DFT results

DFT (r2SCAN) run on titanium copper silicide (TiCuSi) (space group P-62m) finished: formation enthalpy = -0.55 eV per atom
DFT (r2SCAN) run on lanthanum gallium oxide (La4Ga2O) (space group I4/mmm), (112) surface finished: work function Φ = 3.22 eV
DFT (r2SCAN) run on thallium tantalum oxide (Tl3TaO4) (space group P6_3) finished: modulus of rigidity = 5 GPa, Young's modulus E = 11 GPa
DFT (r2SCAN) run on As2Fe42MoSi13 (space group I4mm) (remark: the magnetic order is undecided) finished: site magnetic moment (max.) = 2.93 Bohr magnetons, saturation magnetization = 1.67 T, magnitude of the spin polarization at the Fermi level = 28 %, E(lowest non-FM order) − E(FM) = 0.0 meV per magnetic atom
r2SCAN+U run on fresnoite-type K2O8V3 (remark: the magnetic order is undecided) finished: site magnetic moment (max.) = 0.66 Bohr magnetons, saturation magnetization = 0.06 T, E(lowest non-FM order) − E(FM) = 0.0 meV per magnetic atom [measured: ordered moment 0.72 μB (single crystal, for V, 1.6 K, single-crystal neutron diffraction)]
r2SCAN+U run on lithium nickel oxide (Li2Ni23O24) (space group P2/m) finished: formation enthalpy = -1.25 eV per atom
DFT (r2SCAN) run on BPd39Sc7SiSn8 (space group Imm2), (010) surface finished: surface formation energy = 1.37 J/m2
r2SCAN, for its lowest face run on Ti2V5W5Cd6 (space group P4mm) finished: specific surface energy = 0.64 J/m2, work function Φ = 4.06 eV